Relaxed structures from a DFT study of interstitial Ru in HfS2 (P-3m1)

They can include metastable forms and reference structures, such as a clean host or a free molecule. Learned potentials proposed many of the starting structures, and made any amorphous part.

A periodic cell (Hf18RuS36, net moment 2 μB), relaxed in HSE06:
55
Lattice="10.8913 0 0 5.4457 9.4321 0 0 0 11.7602" pbc="T T T"
Hf 1.863 3.088 0.049
Hf 9.05 3.086 0.049
Hf 10.907 6.292 0.052
S 3.675 2.043 1.414
S 7.243 2.041 1.415
S 10.904 2.052 1.429
S 5.46 5.199 1.386
S 9.081 5.209 1.427
S 12.73 5.208 1.43
S 7.282 8.352 1.389
S 10.904 8.384 1.418
S 14.53 8.355 1.39
S 5.483 7.322 4.313
S 5.483 1.027 4.411
S 1.866 1.053 4.391
S 9.091 1.061 4.394
S 3.658 4.143 4.389
S 7.311 4.138 4.393
S 10.922 4.168 4.356
S 9.138 7.324 4.384
S 12.713 7.328 4.381
Hf 3.669 6.274 5.738
Hf 7.291 6.263 5.739
Hf 5.473 9.413 5.745
Hf 5.481 3.125 5.835
Hf 9.104 9.409 5.834
Hf 12.746 9.41 5.835
Hf 9.165 3.156 5.892
Hf 12.694 3.155 5.875
Hf 10.927 6.218 5.862
S 5.479 5.249 7.213
S 7.27 8.349 7.207
S 14.579 8.348 7.217
S 10.937 1.945 7.298
S 3.653 2.083 7.271
S 7.303 2.079 7.275
S 9.002 5.302 7.289
S 12.852 5.291 7.277
S 10.927 8.35 7.269
Ru 10.932 4.187 7.971
S 1.829 1.036 10.309
S 5.46 1.013 10.279
S 9.091 1.034 10.31
S 7.296 4.148 10.306
S 3.622 4.151 10.309
S 5.458 7.302 10.3
S 9.113 7.289 10.307
S 12.699 7.287 10.306
S 10.904 4.154 10.387
Hf 5.459 3.111 11.703
Hf 3.642 6.256 11.732
Hf 7.277 6.256 11.728
Hf 5.462 9.399 11.734
Hf 9.091 9.397 11.705
Hf 12.72 9.393 11.706

A periodic cell (Hf18RuS36, charge -1, net moment 1 μB), relaxed in HSE06:
55
Lattice="10.8913 0 0 5.4457 9.4321 0 0 0 11.7602" pbc="T T T"
Hf 10.856 6.274 0.002
Hf 0.054 0.038 0.058
Hf 3.553 0.025 0.065
Hf 1.793 3.076 0.067
S 7.242 2.099 1.408
S 5.438 5.228 1.402
S 9.05 5.232 1.402
S 12.693 5.237 1.439
S 10.879 8.383 1.438
S 14.515 8.386 1.437
S 3.701 2.144 1.468
S 10.773 2.192 1.475
S 7.277 8.234 1.472
Ru 1.771 1.024 2.097
S 7.279 4.199 4.446
S 10.911 4.198 4.449
S 12.725 7.339 4.44
S 1.827 1.049 4.476
S 5.462 1.052 4.452
S 9.102 1.052 4.454
S 3.645 4.2 4.451
S 5.468 7.349 4.456
S 9.09 7.344 4.451
Hf 0.012 0 5.919
Hf 7.285 0.002 5.867
Hf 5.468 3.152 5.878
Hf 9.094 3.154 5.881
Hf 12.722 3.177 5.903
Hf 3.651 6.299 5.874
Hf 7.279 6.289 5.885
Hf 10.909 6.297 5.874
Hf 9.112 9.421 5.905
S 3.649 2.101 7.306
S 7.278 2.093 7.304
S 10.904 2.108 7.321
S 5.458 5.247 7.31
S 9.099 5.247 7.311
S 12.722 5.261 7.318
S 7.282 8.381 7.325
S 10.92 8.379 7.317
S 14.526 8.38 7.321
S 1.805 1.046 10.266
S 5.422 1.019 10.326
S 9.079 1.019 10.328
S 3.591 4.191 10.328
S 7.245 4.186 10.287
S 10.898 4.188 10.325
S 12.688 7.33 10.332
S 5.416 7.363 10.327
S 9.074 7.353 10.321
Hf 5.412 3.125 11.712
Hf 9.065 3.122 11.712
Hf 7.237 6.295 11.702
Hf 14.511 6.284 11.757
Hf 12.691 9.431 11.755

A periodic cell (Hf18RuS36, charge -2), relaxed in HSE06:
55
Lattice="10.8913 0 0 5.4457 9.4321 0 0 0 11.7602" pbc="T T T"
Hf 5.383 3.109 0.001
Hf 10.84 6.269 0.004
Hf 0.029 0.026 0.09
Hf 3.534 0.032 0.099
Hf 1.787 3.064 0.09
S 7.237 2.083 1.424
S 5.42 5.236 1.419
S 9.049 5.233 1.424
S 12.68 5.242 1.443
S 10.874 8.373 1.444
S 14.485 8.373 1.447
S 3.693 2.147 1.503
S 10.766 2.168 1.482
S 7.249 8.254 1.488
Ru 1.754 1.032 2.104
S 1.926 1.08 4.412
S 9.079 1.077 4.408
S 3.665 4.208 4.449
S 7.284 4.199 4.449
S 10.918 4.204 4.44
S 5.48 7.311 4.413
S 12.729 7.34 4.446
S 5.476 1.056 4.455
S 9.106 7.346 4.45
Hf 0.048 0.018 5.756
Hf 3.654 0.007 5.907
Hf 7.295 0.007 5.872
Hf 1.846 3.148 5.876
Hf 5.471 3.147 5.877
Hf 9.111 3.15 5.873
Hf 3.66 6.303 5.881
Hf 7.289 6.301 5.878
Hf 10.916 6.294 5.88
S 3.654 2.108 7.323
S 7.292 2.102 7.306
S 10.911 2.076 7.272
S 5.471 5.247 7.309
S 9.102 5.245 7.308
S 12.736 5.252 7.31
S 7.256 8.396 7.286
S 10.936 8.383 7.314
S 14.585 8.413 7.271
S 1.79 1.038 10.282
S 5.404 1.023 10.344
S 9.065 1.016 10.335
S 3.588 4.181 10.343
S 7.237 4.19 10.334
S 10.891 4.181 10.336
S 12.672 7.325 10.333
S 5.406 7.357 10.337
S 9.06 7.359 10.337
Hf 9.071 3.113 11.735
Hf 7.231 6.314 11.733
Hf 7.232 0 11.755
Hf 14.504 6.277 11.757

A periodic cell (Hf18RuS36, charge -2), relaxed in HSE06:
55
Lattice="10.8913 0 0 5.4457 9.4321 0 0 0 11.7602" pbc="T T T"
Hf 10.844 6.266 0.005
Hf 0.044 0.036 0.055
Hf 3.525 0.025 0.074
Hf 1.776 3.057 0.068
S 7.23 2.1 1.405
S 5.43 5.222 1.404
S 9.032 5.225 1.394
S 12.682 5.231 1.436
S 10.865 8.377 1.435
S 14.496 8.376 1.428
S 3.686 2.14 1.475
S 10.753 2.191 1.473
S 7.262 8.232 1.475
Ru 1.745 1.023 2.088
S 5.461 1.058 4.45
S 9.118 1.067 4.438
S 7.295 4.212 4.449
S 12.734 7.35 4.431
S 5.487 7.358 4.443
S 1.877 1.068 4.468
S 3.648 4.198 4.45
S 10.942 4.204 4.451
S 9.114 7.366 4.455
Hf 0.024 0.006 5.88
Hf 3.681 0.001 5.937
Hf 7.293 0.009 5.863
Hf 1.848 3.172 5.929
Hf 5.479 3.152 5.874
Hf 9.112 3.154 5.877
Hf 3.662 6.304 5.871
Hf 7.296 6.306 5.888
Hf 10.926 6.302 5.878
S 3.672 2.105 7.339
S 7.295 2.094 7.312
S 10.907 2.094 7.318
S 5.472 5.247 7.314
S 9.107 5.243 7.309
S 12.744 5.256 7.331
S 7.281 8.383 7.327
S 10.943 8.38 7.333
S 14.553 8.388 7.316
S 1.788 1.04 10.25
S 5.403 1.017 10.329
S 9.061 1.009 10.319
S 3.577 4.183 10.326
S 7.231 4.185 10.299
S 10.888 4.186 10.32
S 12.678 7.326 10.339
S 5.397 7.358 10.32
S 9.063 7.351 10.323
Hf 5.386 3.116 11.717
Hf 9.059 3.11 11.703
Hf 7.219 6.303 11.7
Hf 7.229 0 11.754
Hf 14.502 6.27 11.755

A periodic cell (Hf18RuS36), relaxed in HSE06:
55
Lattice="10.8913 0 0 5.4457 9.4321 0 0 0 11.7602" pbc="T T T"
Hf 7.245 6.258 0.045
Hf 3.641 0.043 0.103
Hf 7.265 0.047 0.097
Hf 5.45 3.149 0.089
Hf 9.096 3.144 0.079
Hf 12.704 3.147 0.078
Hf 3.655 6.268 0.056
Hf 10.894 6.28 0.053
S 10.896 2.016 1.512
S 3.619 2.102 1.522
S 7.278 2.108 1.518
S 5.454 5.247 1.513
S 9.073 5.246 1.491
S 12.713 5.245 1.49
S 7.184 8.419 1.527
S 10.899 8.39 1.491
S 14.607 8.417 1.536
Ru 0.002 0.002 2.937
S 1.734 1.018 4.338
S 9.156 1.016 4.346
S 12.721 7.334 4.35
S 5.446 1.045 4.38
S 3.628 4.194 4.384
S 7.267 4.188 4.383
S 10.888 4.189 4.361
S 9.063 7.331 4.357
S 5.444 7.42 4.362
Hf 5.445 3.153 5.82
Hf 9.096 3.178 5.828
Hf 12.687 3.168 5.818
Hf 3.634 6.294 5.795
Hf 7.244 6.289 5.794
Hf 10.892 6.286 5.784
Hf 9.079 9.394 5.777
Hf 12.7 9.39 5.771
Hf 16.327 9.417 5.958
S 3.594 2.061 7.201
S 7.287 2.059 7.192
S 5.441 5.233 7.242
S 9.088 5.248 7.244
S 12.7 5.236 7.233
S 10.893 8.374 7.22
S 10.895 2.119 7.295
S 7.296 8.366 7.279
S 14.484 8.366 7.284
S 5.447 7.317 10.337
S 1.858 1.072 10.352
S 5.448 1.061 10.414
S 9.048 1.07 10.352
S 3.641 4.2 10.4
S 7.254 4.188 10.389
S 10.896 4.201 10.389
S 9.054 7.375 10.44
S 12.747 7.378 10.436
Hf 0.013 0.018 11.675

A periodic cell (Hf18RuS36, charge +4, net moment 2 μB), relaxed in DD-RSH-CAM:
55
Lattice="10.8913 0 0 5.4457 9.4321 0 0 0 11.7602" pbc="T T T"
Hf 3.627 0.038 0.049
S 7.242 2.12 1.346
S 10.906 2.12 1.343
S 5.375 5.335 1.331
S 9.075 5.313 1.326
S 12.756 5.325 1.338
S 14.523 8.324 1.335
S 3.628 2.177 1.382
S 7.221 8.401 1.372
S 10.926 8.399 1.372
Hf 14.511 6.308 2.868
S 9.074 1.034 4.341
S 7.214 4.255 4.346
S 10.928 4.25 4.346
S 1.799 1.09 4.384
S 5.454 1.09 4.388
S 3.628 4.328 4.436
S 5.351 7.316 4.433
S 12.795 7.319 4.437
S 9.07 7.357 4.389
Hf 9.073 3.177 5.673
Hf 3.625 0.036 5.817
Hf 7.258 0.097 5.85
Hf 10.892 0.091 5.849
Hf 5.502 3.145 5.855
Hf 12.642 3.136 5.858
Hf 7.31 6.297 5.859
Hf 10.823 6.293 5.857
Hf 14.511 6.321 6.242
S 3.626 2.162 7.236
S 7.308 2.157 7.25
S 10.833 2.158 7.248
S 7.231 8.407 7.241
S 10.913 8.403 7.237
S 5.517 5.234 7.348
S 9.073 5.213 7.25
S 12.626 5.229 7.347
S 14.523 8.508 7.343
S 1.862 1.069 10.234
S 5.4 1.069 10.236
S 9.075 7.435 10.22
S 9.075 1.062 10.264
S 7.23 4.245 10.26
S 10.92 4.241 10.256
S 3.63 4.376 10.301
S 5.31 7.307 10.271
S 12.837 7.313 10.279
Hf 0.05 0.048 11.615
Hf 7.209 0.052 11.626
Hf 1.811 3.126 11.646
Hf 5.446 3.126 11.644
Ru 14.511 6.304 11.638
Hf 7.3 6.369 11.609
Hf 10.851 6.361 11.613
Hf 9.076 3.184 11.697

A periodic cell (Hf18RuS36, charge +3, net moment 1 μB), relaxed in DD-RSH-CAM:
55
Lattice="10.8913 0 0 5.4457 9.4321 0 0 0 11.7602" pbc="T T T"
Hf 3.542 0.004 0.02
Hf 7.287 0.012 0.014
Hf 1.782 3.067 0.019
Hf 9.042 3.077 0.023
Hf 3.657 6.292 0.011
Hf 7.186 6.288 0.018
Hf 5.413 3.131 0.058
Hf 16.305 9.412 0.181
S 9.14 5.275 1.428
S 12.584 5.271 1.422
S 10.858 8.261 1.422
S 3.586 2.068 1.477
S 7.24 2.069 1.478
S 10.859 2.121 1.519
S 5.415 5.24 1.482
S 7.265 8.335 1.519
S 14.456 8.338 1.516
Hf 10.881 6.286 3.068
S 1.816 1.049 4.527
S 5.406 1.001 4.489
S 9.015 1.053 4.528
S 3.564 4.188 4.494
S 7.266 4.197 4.502
S 10.849 4.235 4.504
S 5.415 7.28 4.53
S 9.095 7.276 4.51
S 12.634 7.296 4.505
Hf 5.424 3.134 5.831
Ru 10.86 6.267 5.903
Hf 16.298 9.411 5.883
Hf 3.622 0.025 6.008
Hf 7.209 0.027 5.993
Hf 1.833 3.123 6.014
Hf 9.012 3.142 6.026
Hf 3.615 6.236 6.002
Hf 7.213 6.24 6.024
S 9.148 5.285 7.337
S 12.552 5.287 7.317
S 10.858 8.221 7.308
S 3.643 2.1 7.398
S 7.18 2.099 7.391
S 10.863 2.087 7.357
S 5.406 5.172 7.393
S 7.241 8.367 7.359
S 14.47 8.363 7.354
S 10.857 4.082 10.285
S 8.966 7.357 10.283
S 12.753 7.36 10.284
S 1.738 1.003 10.382
S 5.414 1.003 10.405
S 9.095 1.004 10.385
S 3.574 4.186 10.392
S 7.252 4.183 10.393
S 5.417 7.372 10.383
Hf 10.864 6.269 11.4

A periodic cell (Hf18RuS36, charge +2), relaxed in DD-RSH-CAM:
55
Lattice="10.8913 0 0 5.4457 9.4321 0 0 0 11.7602" pbc="T T T"
Hf 3.659 0.048 0.06
Hf 7.258 0.049 0.059
Hf 1.857 3.168 0.059
Hf 5.454 3.166 0.124
Hf 9.05 3.168 0.061
Hf 3.655 6.289 0.067
Hf 7.255 6.282 0.063
Hf 10.902 6.311 0.083
S 10.902 2.03 1.525
S 3.626 2.109 1.525
S 7.287 2.106 1.527
S 5.456 5.28 1.528
S 9.072 5.254 1.492
S 12.724 5.256 1.495
S 10.901 8.416 1.493
S 14.603 8.448 1.531
S 7.194 8.454 1.525
Ru 10.893 0.02 2.933
S 1.738 1.024 4.334
S 9.148 1.017 4.341
S 10.886 4.192 4.338
S 5.44 7.443 4.341
S 9.054 7.367 4.34
S 12.715 7.362 4.34
S 5.441 1.058 4.373
S 3.617 4.216 4.371
S 7.269 4.217 4.374
Hf 10.888 6.306 5.743
Hf 5.439 3.163 5.784
Hf 9.086 3.189 5.803
Hf 12.686 3.183 5.799
Hf 7.29 6.304 5.804
Hf 14.484 6.306 5.806
Hf 9.082 9.426 5.807
Hf 12.682 9.423 5.806
Hf 10.884 0.017 5.979
S 3.597 2.102 7.199
S 7.285 2.094 7.199
S 5.438 5.295 7.197
S 9.092 5.268 7.226
S 12.68 5.267 7.219
S 10.884 8.379 7.221
S 10.889 2.157 7.288
S 7.294 8.383 7.29
S 14.485 8.385 7.289
S 1.858 1.088 10.338
S 9.048 1.088 10.336
S 5.451 7.316 10.339
S 5.454 1.094 10.404
S 3.663 4.205 10.407
S 7.249 4.204 10.399
S 10.902 4.178 10.43
S 9.056 7.377 10.427
S 12.744 7.372 10.428
Hf 0.012 0.023 11.649

A periodic cell (Hf18RuS36, charge +1, net moment 1 μB), relaxed in DD-RSH-CAM:
55
Lattice="10.8913 0 0 5.4457 9.4321 0 0 0 11.7602" pbc="T T T"
Hf 7.256 6.288 0.045
Hf 3.649 0.054 0.079
Hf 7.265 0.056 0.075
Hf 5.454 3.171 0.093
Hf 9.084 3.172 0.059
Hf 12.719 3.172 0.059
Hf 3.655 6.294 0.053
Hf 10.9 6.313 0.056
S 3.625 2.125 1.514
S 7.284 2.125 1.513
S 10.9 2.067 1.502
S 5.457 5.279 1.512
S 9.078 5.267 1.485
S 12.718 5.267 1.487
S 7.2 8.445 1.525
S 10.901 8.414 1.492
S 14.599 8.441 1.532
Ru 10.893 0.02 2.933
S 1.742 1.031 4.334
S 9.141 1.027 4.341
S 5.44 1.059 4.374
S 3.623 4.205 4.379
S 7.263 4.205 4.381
S 10.884 4.194 4.355
S 9.057 7.347 4.354
S 12.717 7.347 4.352
S 5.441 7.406 4.364
Hf 5.441 3.161 5.81
Hf 9.085 3.185 5.82
Hf 12.686 3.178 5.812
Hf 7.256 6.299 5.807
Hf 10.888 6.301 5.773
Hf 14.514 6.3 5.807
Hf 9.077 9.418 5.79
Hf 12.691 9.418 5.787
Hf 10.88 0.001 5.947
S 3.596 2.084 7.207
S 7.282 2.082 7.208
S 5.44 5.256 7.242
S 9.087 5.259 7.241
S 12.691 5.252 7.233
S 10.887 8.386 7.222
S 10.889 2.133 7.286
S 7.289 8.383 7.282
S 14.485 8.383 7.284
S 1.856 1.089 10.341
S 9.053 1.088 10.341
S 5.451 7.341 10.341
S 5.454 1.086 10.404
S 3.651 4.219 10.393
S 7.255 4.213 10.385
S 10.9 4.216 10.385
S 9.059 7.39 10.418
S 12.745 7.388 10.418
Hf 10.906 0.04 11.68

A periodic cell (Hf18RuS36, net moment 2 μB), relaxed in DD-RSH-CAM:
55
Lattice="10.8913 0 0 5.4457 9.4321 0 0 0 11.7602" pbc="T T T"
Hf 1.862 3.088 0.057
Hf 9.051 3.086 0.056
Hf 10.907 6.291 0.06
S 3.678 2.041 1.42
S 7.241 2.04 1.421
S 10.904 2.048 1.438
S 5.46 5.199 1.389
S 9.078 5.21 1.435
S 12.734 5.21 1.439
S 7.282 8.353 1.392
S 10.905 8.388 1.423
S 14.53 8.355 1.393
S 5.482 7.322 4.302
S 5.483 1.027 4.407
S 1.869 1.055 4.384
S 9.088 1.064 4.389
S 3.657 4.139 4.383
S 7.312 4.134 4.388
S 10.922 4.167 4.356
S 9.141 7.326 4.377
S 12.71 7.329 4.375
Hf 3.669 6.273 5.731
Hf 7.291 6.264 5.731
Hf 5.474 9.413 5.737
Hf 5.48 3.125 5.834
Hf 9.104 9.41 5.833
Hf 12.745 9.41 5.834
Hf 9.165 3.156 5.894
Hf 12.695 3.154 5.875
Hf 10.927 6.218 5.862
S 5.479 5.252 7.21
S 7.269 8.348 7.205
S 14.581 8.347 7.214
S 10.937 1.937 7.295
S 3.654 2.083 7.275
S 7.303 2.08 7.279
S 8.996 5.306 7.286
S 12.857 5.294 7.275
S 10.926 8.35 7.273
Ru 10.932 4.187 7.983
S 1.829 1.04 10.308
S 5.46 1.013 10.275
S 9.092 1.037 10.309
S 3.619 4.15 10.307
S 7.299 4.147 10.305
S 5.458 7.303 10.296
S 9.116 7.287 10.307
S 12.696 7.285 10.305
S 10.904 4.154 10.398
Hf 5.459 3.111 11.703
Hf 3.642 6.256 11.732
Hf 7.277 6.257 11.728
Hf 5.462 9.399 11.733
Hf 9.09 9.397 11.705
Hf 12.721 9.393 11.705

A periodic cell (Hf18RuS36, charge -1, net moment 1 μB), relaxed in DD-RSH-CAM with forces of up to 0.11 eV/Å left:
55
Lattice="10.8913 0 0 5.4457 9.4321 0 0 0 11.7602" pbc="T T T"
Hf 10.858 6.27 0.004
Hf 0.055 0.04 0.055
Hf 3.551 0.032 0.06
Hf 1.797 3.076 0.067
S 7.24 2.106 1.407
S 5.442 5.226 1.406
S 9.044 5.231 1.401
S 12.695 5.232 1.442
S 10.873 8.386 1.434
S 14.518 8.384 1.432
S 3.702 2.147 1.476
S 10.775 2.189 1.481
S 7.275 8.236 1.475
Ru 1.773 1.022 2.106
S 5.454 1.048 4.447
S 9.111 1.046 4.45
S 3.643 4.195 4.448
S 10.913 4.193 4.446
S 9.093 7.349 4.447
S 12.727 7.343 4.44
S 1.823 1.051 4.472
S 7.28 4.2 4.452
S 5.466 7.357 4.454
Hf 0.023 0.005 5.924
Hf 7.285 0.011 5.863
Hf 5.463 3.144 5.878
Hf 9.1 3.145 5.881
Hf 1.831 3.17 5.903
Hf 3.652 6.295 5.872
Hf 7.279 6.3 5.885
Hf 10.91 6.295 5.871
Hf 9.102 9.426 5.905
S 3.647 2.101 7.313
S 7.279 2.097 7.308
S 10.907 2.111 7.332
S 5.462 5.243 7.307
S 9.097 5.244 7.307
S 12.722 5.255 7.319
S 7.285 8.381 7.339
S 10.917 8.382 7.313
S 14.527 8.382 7.316
S 5.42 1.019 10.321
S 9.081 1.016 10.324
S 1.803 1.051 10.262
S 3.584 4.188 10.32
S 7.245 4.185 10.294
S 10.903 4.184 10.324
S 12.692 7.33 10.336
S 5.411 7.368 10.324
S 9.076 7.356 10.323
Hf 5.404 3.125 11.713
Hf 9.07 3.117 11.713
Hf 7.232 6.3 11.702
Hf 7.244 0.003 11.754
Hf 3.623 6.276 11.757

A periodic cell (Hf18RuS36, charge -2), relaxed in DD-RSH-CAM:
55
Lattice="10.8913 0 0 5.4457 9.4321 0 0 0 11.7602" pbc="T T T"
Hf 5.385 3.109 0.004
Hf 10.841 6.269 0.005
Hf 0.029 0.026 0.092
Hf 3.537 0.031 0.097
Hf 1.788 3.067 0.088
S 7.237 2.082 1.43
S 5.419 5.237 1.425
S 9.05 5.234 1.429
S 12.68 5.243 1.446
S 10.875 8.373 1.448
S 3.692 2.146 1.506
S 10.772 2.165 1.488
S 7.25 8.259 1.493
S 14.484 8.372 1.452
Ru 1.759 1.033 2.1
S 1.915 1.077 4.403
S 5.476 1.057 4.448
S 9.08 1.075 4.405
S 3.665 4.208 4.443
S 7.284 4.199 4.446
S 10.917 4.205 4.436
S 5.479 7.313 4.41
S 9.106 7.345 4.445
S 12.729 7.341 4.443
Hf 0.046 0.017 5.762
Hf 3.651 0.009 5.899
Hf 7.293 0.008 5.871
Hf 1.846 3.146 5.872
Hf 5.47 3.146 5.876
Hf 9.112 3.149 5.872
Hf 3.66 6.301 5.881
Hf 7.288 6.302 5.878
Hf 10.916 6.295 5.88
S 3.653 2.107 7.323
S 7.291 2.103 7.309
S 10.913 2.077 7.276
S 5.472 5.246 7.312
S 9.101 5.244 7.311
S 12.736 5.25 7.312
S 7.259 8.398 7.289
S 10.933 8.386 7.316
S 14.581 8.411 7.276
S 1.789 1.037 10.28
S 5.406 1.024 10.341
S 9.066 1.016 10.334
S 3.59 4.181 10.34
S 7.239 4.191 10.334
S 10.89 4.18 10.334
S 12.672 7.324 10.329
S 5.407 7.357 10.335
S 9.06 7.358 10.334
Hf 9.072 3.112 11.739
Hf 7.231 6.315 11.736
Hf 7.233 0 11.755
Hf 14.504 6.277 11.757

A periodic cell (Hf18RuS36, charge -2), relaxed in DD-RSH-CAM with forces of up to 0.11 eV/Å left:
55
Lattice="10.8913 0 0 5.4457 9.4321 0 0 0 11.7602" pbc="T T T"
Hf 10.849 6.268 0.005
Hf 0.049 0.037 0.058
Hf 3.529 0.028 0.075
Hf 1.781 3.06 0.067
S 7.233 2.103 1.406
S 5.434 5.223 1.407
S 9.035 5.227 1.396
S 12.686 5.233 1.44
S 10.868 8.379 1.439
S 14.498 8.376 1.43
S 3.693 2.145 1.475
S 10.757 2.193 1.476
S 7.265 8.234 1.48
Ru 1.75 1.027 2.092
S 5.46 1.055 4.446
S 9.116 1.062 4.441
S 3.645 4.198 4.446
S 7.292 4.212 4.444
S 10.937 4.205 4.447
S 12.73 7.347 4.424
S 5.481 7.359 4.445
S 1.864 1.061 4.47
S 9.111 7.362 4.451
Hf 0.02 0.004 5.894
Hf 7.291 0.004 5.862
Hf 1.843 3.17 5.925
Hf 5.477 3.151 5.873
Hf 9.108 3.154 5.877
Hf 3.657 6.303 5.87
Hf 7.293 6.303 5.887
Hf 10.925 6.301 5.878
Hf 9.123 9.429 5.933
S 3.67 2.103 7.337
S 7.293 2.089 7.314
S 10.903 2.097 7.326
S 5.468 5.246 7.316
S 9.106 5.242 7.312
S 12.739 5.253 7.333
S 7.281 8.379 7.335
S 10.938 8.378 7.335
S 14.548 8.384 7.325
S 1.791 1.041 10.247
S 5.405 1.018 10.323
S 9.066 1.009 10.317
S 3.578 4.183 10.319
S 7.235 4.188 10.293
S 10.892 4.188 10.316
S 12.683 7.328 10.335
S 5.399 7.361 10.317
S 9.067 7.354 10.32
Hf 5.39 3.119 11.714
Hf 9.062 3.112 11.702
Hf 7.221 6.305 11.699
Hf 7.232 0.002 11.754
Hf 14.506 6.269 11.754

A periodic cell (Hf18RuS36), relaxed in DD-RSH-CAM:
55
Lattice="10.8913 0 0 5.4457 9.4321 0 0 0 11.7602" pbc="T T T"
Hf 7.245 6.255 0.043
Hf 3.645 0.042 0.099
Hf 7.26 0.042 0.093
Hf 1.819 3.148 0.076
Hf 5.45 3.149 0.091
Hf 9.092 3.146 0.077
Hf 3.653 6.266 0.054
Hf 10.894 6.28 0.053
S 10.898 2.005 1.515
S 3.618 2.099 1.526
S 7.28 2.102 1.521
S 5.453 5.247 1.516
S 9.072 5.245 1.495
S 12.713 5.243 1.494
S 7.179 8.421 1.52
S 10.897 8.386 1.496
S 14.609 8.419 1.531
Ru 0.002 0.002 2.937
S 1.732 1.017 4.344
S 12.721 7.337 4.345
S 5.446 1.048 4.377
S 9.161 1.014 4.352
S 3.627 4.196 4.381
S 7.268 4.19 4.378
S 10.889 4.189 4.358
S 9.062 7.335 4.352
S 5.444 7.431 4.36
Hf 5.446 3.154 5.82
Hf 9.096 3.18 5.83
Hf 12.688 3.17 5.82
Hf 7.251 6.289 5.795
Hf 10.891 6.287 5.782
Hf 14.52 6.294 5.797
Hf 9.082 9.395 5.78
Hf 12.698 9.391 5.775
Hf 16.328 9.42 5.977
S 3.596 2.062 7.207
S 7.287 2.06 7.197
S 5.442 5.238 7.242
S 12.699 5.237 7.239
S 10.893 8.371 7.227
S 10.895 2.126 7.307
S 9.088 5.25 7.252
S 7.302 8.363 7.288
S 14.48 8.363 7.292
S 1.863 1.075 10.344
S 9.038 1.073 10.342
S 5.446 7.31 10.326
S 5.448 1.064 10.407
S 3.643 4.199 10.393
S 7.255 4.186 10.382
S 10.898 4.198 10.389
S 9.054 7.374 10.435
S 12.745 7.374 10.428
Hf 0.011 0.016 11.656

A periodic cell (Hf18RuS36, charge +1, net moment 1 μB), relaxed in HSE06:
{"group": "P-1", "cell": {"a": 10.891, "b": 10.891, "c": 11.76, "alpha": 90.0, "beta": 90.0, "gamma": 120.0}, "sites": [["Hf", "2i", 0.1652, 0.0006, 0.7453], ["Hf", "2i", 0.1655, 0.3316, 0.742], ["Hf", "2i", 0.1655, 0.6629, 0.7424], ["Hf", "2i", 0.1657, 0.6691, 0.2568], ["Hf", "2i", 0.1672, 0.0013, 0.2551], ["Hf", "2i", 0.1676, 0.3345, 0.2553], ["Hf", "2i", 0.4964, 0.3318, 0.7443], ["Hf", "2i", 0.4983, 0.9973, 0.7553], ["Hf", "2i", 0.4987, 0.6647, 0.744], ["Ru", "1f", 0.5, 0, 0.5], ["S", "2i", 0.055, 0.4426, 0.8646], ["S", "2i", 0.0557, 0.111, 0.8665], ["S", "2i", 0.0567, 0.112, 0.3768], ["S", "2i", 0.057, 0.4464, 0.3775], ["S", "2i", 0.058, 0.7773, 0.8636], ["S", "2i", 0.058, 0.7807, 0.3788], ["S", "2i", 0.2764, 0.8885, 0.1307], ["S", "2i", 0.2766, 0.2194, 0.621], ["S", "2i", 0.2776, 0.5555, 0.621], ["S", "2i", 0.2791, 0.2238, 0.1338], ["S", "2i", 0.2806, 0.5613, 0.1369], ["S", "2i", 0.2843, 0.892, 0.6187], ["S", "2i", 0.3854, 0.7729, 0.869], ["S", "2i", 0.3862, 0.1114, 0.8696], ["S", "2i", 0.3866, 0.4416, 0.8654], ["S", "2i", 0.39, 0.4457, 0.3773], ["S", "2i", 0.393, 0.1095, 0.3779], ["S", "2i", 0.3949, 0.787, 0.3817]]}

A periodic cell (Hf18RuS36, charge +1, net moment 1 μB), relaxed in DD-RSH-CAM:
55
Lattice="10.8913 0 0 5.4457 9.4321 0 0 0 11.7602" pbc="T T T"
Hf 10.887 6.268 0.069
S 5.451 5.218 1.346
S 14.495 8.349 1.329
S 7.29 8.35 1.333
S 3.649 2.088 1.367
S 7.252 2.083 1.355
S 10.896 2.087 1.367
S 9.046 5.216 1.401
S 12.738 5.22 1.406
S 10.898 8.403 1.409
S 1.833 1.04 4.499
S 5.478 1.041 4.5
S 9.123 1.044 4.511
S 3.639 4.21 4.532
S 7.324 4.211 4.537
S 10.921 4.156 4.459
S 5.476 7.342 4.519
S 9.08 7.339 4.46
S 12.774 7.344 4.464
Hf 10.933 6.293 5.797
Hf 7.296 -0.001 5.941
Hf 1.837 3.115 5.926
Hf 5.476 3.135 5.933
Hf 9.121 3.116 5.938
Hf 9.104 9.43 5.931
Hf 3.676 6.304 5.96
Hf 7.286 6.313 5.95
Hf 5.48 9.428 5.968
S 3.659 2.085 7.365
S 7.293 2.09 7.372
S 10.931 2.102 7.392
S 5.483 5.234 7.373
S 9.178 5.264 7.415
S 12.67 5.266 7.41
S 10.923 8.32 7.375
S 7.31 8.38 7.391
S 14.539 8.376 7.392
Ru 10.91 6.28 8.813
S 5.444 1.025 10.234
S 3.619 4.18 10.236
S 7.28 4.183 10.234
S 9.15 7.294 10.216
S 12.642 7.296 10.211
S 1.825 1.043 10.262
S 9.08 1.037 10.255
S 10.897 4.24 10.252
S 5.444 7.325 10.254
Hf 3.647 0.012 11.701
Hf 7.251 0.01 11.689
Hf 1.824 3.13 11.696
Hf 5.449 3.132 11.658
Hf 9.078 3.128 11.685
Hf 3.64 6.247 11.676
Hf 7.252 6.255 11.666
Hf 5.452 9.426 11.694
